According to DFT-PBEsol, Cr6Al2GaB6 (C2/m) (+2% biaxial strain in the (100) plane) has a theoretical Eg of 0.00 eV.
At the DFT-PBEsol level, U2Ni2In (P4/mbm) (+1.6% biaxial strain in the (001) plane) shows a lattice parameter a of 7.568 Å, a c of 3.192 Å, a mass density of 12.87 g cm⁻³, a mean nearest-neighbour (NN) spacing of 2.755 Å, a minimum first-shell distance around U of 2.699 Å and a maximum distance from U to its first-shell neighbors of 2.773 Å. In experiments on unstrained U2Ni2In (P4/mbm), a = 7.374 Å (X-ray diffraction).
According to DFT-PBEsol, Sr₂AuAsO₆ (C2/m) has a cell volume per atom of 13.2 Å³ per atom.
At the DFT (LDA) level, Co₅Si (P-3m1) shows a magnetization M of 1.10 Bohr magnetons per atom.